DFT results

We ran r2SCAN on YB$_6$ (space group Pm-3m) and found that its isotropic shear modulus is 86.3 GPa, its Young's modulus (isotropic average) is 223 GPa, its polycrystalline Poisson's ratio ν is 0.293, its C$_{11}$ is 482 GPa, its C$_{12}$ is 28.6 GPa and its C$_{13}$ is 28.6 GPa. In the lab, it shows a Young's modulus of 383 GPa.
When rocksalt TaC (space group Fm-3m) is calculated with revPBE, the isotropic shear modulus is 215 GPa, the Young's modulus (isotropic average) is 526 GPa, the polycrystalline Poisson's ratio ν is 0.224, the C$_{11}$ is 704 GPa, the C$_{12}$ is 124 GPa and the C$_{13}$ is 124 GPa. In the lab, TaC (Fm-3m) shows a shear modulus of 221 GPa, a Young's modulus of 550 GPa, a Poisson's ratio of 0.24 (face centered cubic), a C11 of 595 GPa (B1, single crystal, ultrasonics) and a C12 of 150 GPa (B1, single crystal, neutron data).
When sperrylite (PtAs$_2$) is calculated with MS2, the isotropic shear modulus is 100 GPa, the Young's modulus (isotropic average) is 248 GPa, the polycrystalline Poisson's ratio ν is 0.237, the C$_{11}$ is 339 GPa, the C$_{12}$ is 66.4 GPa and the C$_{13}$ is 66.4 GPa.
When tetragonal zircon BiVO$_4$ is calculated with revPBE, the isotropic shear modulus is 33.9 GPa, the Young's modulus (isotropic average) is 91.2 GPa, the polycrystalline Poisson's ratio ν is 0.345, the C$_{11}$ is 150 GPa, the C$_{12}$ is 38.4 GPa and the C$_{13}$ is 76.9 GPa.
We ran LDA on hcp Zr and found that its isotropic shear modulus is 28.8 GPa, its Young's modulus (isotropic average) is 79.0 GPa, its polycrystalline Poisson's ratio ν is 0.373, its C$_{11}$ is 148 GPa, its C$_{12}$ is 71.1 GPa and its C$_{13}$ is 80.9 GPa. Experimentally, it has a shear modulus of 36.4 GPa (α, hcp), a Young's modulus of 95 GPa (293 K), a Poisson's ratio of 0.332 (single crystal, Hill average of measured single-crystal constants), a C11 of 143.4 GPa (single crystal, ultrasonic), a C12 of 72.5 GPa (α, single crystal) and a C13 of 65.3 GPa (single crystal, ultrasonic).
When CaZn$_2$ (space group Imma) is calculated with PBEsol, the isotropic shear modulus is 26.8 GPa, the Young's modulus (isotropic average) is 68.4 GPa, the polycrystalline Poisson's ratio ν is 0.279, the C$_{11}$ is 117 GPa, the C$_{12}$ is 15.1 GPa and the C$_{13}$ is 36.7 GPa.
When LiGdF4 (space group I41/a) is calculated with LDA, the isotropic shear modulus is 31.3 GPa, the Young's modulus (isotropic average) is 84.5 GPa, the polycrystalline Poisson's ratio ν is 0.349, the C$_{11}$ is 125 GPa, the C$_{12}$ is 65.2 GPa and the C$_{13}$ is 74.2 GPa.
When delta-MoN (space group P6$_3$mc) is calculated with revPBE, the isotropic shear modulus is 203 GPa, the Young's modulus (isotropic average) is 503 GPa, the polycrystalline Poisson's ratio ν is 0.238, the C$_{11}$ is 516 GPa, the C$_{12}$ is 176 GPa and the C$_{13}$ is 207 GPa. As measured, it has a shear modulus of 190 GPa (ultrasonic sound velocities).
We ran r2SCAN+rVV10 on Ca$_3$Al$_2$Si$_3$O$_{12}$ garnet and found that its isotropic shear modulus is 110 GPa, its Young's modulus (isotropic average) is 274 GPa, its polycrystalline Poisson's ratio ν is 0.239, its C$_{11}$ is 333 GPa, its C$_{12}$ is 95.8 GPa and its C$_{13}$ is 95.8 GPa. In the lab, Ca3Al2Si3O12 (Ia-3d) shows a shear modulus of 108.9 GPa (cubic garnet, single crystal, Brillouin spectroscopy), a Poisson's ratio of 0.24 (grossular), a C11 of 321.7 GPa (grossular, garnet, single crystal, 298 K, 99 mol% grossular) and a C12 of 92.2 GPa (grossular garnet, single crystal, 300 K).
We ran PBE0 on B2 LaAg and found that its isotropic shear modulus is 24.2 GPa, its Young's modulus (isotropic average) is 63.2 GPa, its polycrystalline Poisson's ratio ν is 0.304, its C$_{11}$ is 84.5 GPa, its C$_{12}$ is 38.2 GPa and its C$_{13}$ is 38.2 GPa. When it is measured, the C11 is 60.3 GPa (270 K, elastic constant measurement) and the C12 is 43.2 GPa (270 K, elastic constant measurement).
We ran revPBE+D3 on fluorite-type SrCl2 (space group Fm-3m) and found that its isotropic shear modulus is 13.7 GPa, its Young's modulus (isotropic average) is 36.4 GPa, its polycrystalline Poisson's ratio ν is 0.324, its C$_{11}$ is 68.6 GPa, its C$_{12}$ is 17.4 GPa and its C$_{13}$ is 17.4 GPa. Experiment gives SrCl2 (Fm-3m) a shear modulus of 14.34 GPa (fluorite, 300 K, Hill average of single-crystal constants, pulse ultrasonic elastic constants), a Poisson's ratio of 0.327 (fluorite, single crystal, 298 K, isotropic Hill average from single-crystal elastic constants, Brillouin scattering), a C11 of 70.2 GPa (195 K, ultrasonic pulse echo) and a C12 of 17.3 GPa (195 K, ultrasonic pulse echo).
We ran revPBE on rocksalt TiN and found that its isotropic shear modulus is 181 GPa, its Young's modulus (isotropic average) is 443 GPa, its polycrystalline Poisson's ratio ν is 0.224, its C$_{11}$ is 554 GPa, its C$_{12}$ is 124 GPa and its C$_{13}$ is 124 GPa. Experimentally, TiN (Fm-3m) has a shear modulus of 173 GPa (Brillouin scattering), a Young's modulus of 350 GPa, a Poisson's ratio of 0.22 (ceramic), a C11 of 625 GPa (cubic) and a C12 of 165 GPa (cubic).
We ran vdW-DF2 on diamond-cubic Ge (space group Fd-3m) and found that its isotropic shear modulus is 34.2 GPa, its Young's modulus (isotropic average) is 80.9 GPa, its polycrystalline Poisson's ratio ν is 0.181, its C$_{11}$ is 76.8 GPa, its C$_{12}$ is 24.9 GPa and its C$_{13}$ is 24.9 GPa. In the lab, it shows a shear modulus of 54.5 GPa (isotropic aggregate from single-crystal elastic constants), a Young's modulus of 130 GPa, a Poisson's ratio of 0.278 (close to -s12/s11, cube-axis value), a C11 of 128.5 GPa (cubic, 298 K) and a C12 of 47.9 GPa (diamond, single crystal).
We ran rVV10 on C14 TiCr$_2$ and found that its isotropic shear modulus is 72.6 GPa, its Young's modulus (isotropic average) is 194 GPa, its polycrystalline Poisson's ratio ν is 0.338, its C$_{11}$ is 316 GPa, its C$_{12}$ is 140 GPa and its C$_{13}$ is 147 GPa.
When rock-salt RbCl (space group Fm-3m) is calculated with vdW-DF-cx, the isotropic shear modulus is 8.00 GPa, the Young's modulus (isotropic average) is 20.5 GPa, the polycrystalline Poisson's ratio ν is 0.279, the C$_{11}$ is 38.7 GPa, the C$_{12}$ is 3.7 GPa and the C$_{13}$ is 3.7 GPa. When it is measured, the shear modulus is 7.8 GPa, the Young's modulus is 21 GPa (cubic, polycrystal, 293 K), the Poisson's ratio is 0.299 (rock salt, 298 K, Hill average from single-crystal stiffnesses, ultrasonic pulse), the C11 is 36.24 GPa (cubic, single crystal, 300 K) and the C12 is 6.15 GPa (NaCl structure, single crystal, 298 K, adiabatic, ultrasonic).
When PbF$_2$ (space group Fm-3m) is calculated with r2SCANh, the isotropic shear modulus is 25.3 GPa, the Young's modulus (isotropic average) is 68.6 GPa, the polycrystalline Poisson's ratio ν is 0.354, the C$_{11}$ is 115 GPa, the C$_{12}$ is 59.8 GPa and the C$_{13}$ is 59.8 GPa. In the lab, it shows a shear modulus of 22.43 GPa (fluorite, single crystal, 298 K, Hill average of single-crystal constants, resonance), a Young's modulus of 60.6 GPa (β), a Poisson's ratio of 0.333 (fluorite, single crystal, 300 K, Hill average of single-crystal constants, ultrasonic pulse), a C11 of 88.8 GPa (fluorite, single crystal) and a C12 of 47.2 GPa (fluorite, single crystal).